{"formula": "cubic PbTe", "sg": "Fm-3m, #225", "xc": "r2SCAN+rVV10", "mean atomic volume [Å³ per atom]": 34.2, "experiment": "volume 33.90 Å³/atom (diffraction)"}
{"formula": "monoclinic Nb4V2C3N3 (100) surface", "sg": "C2/m, #12", "case": "4.6-Å-thick slab", "xc": "PET-OMat-S (machine-learned potential)", "surface formation energy [J m-2]": 2.30}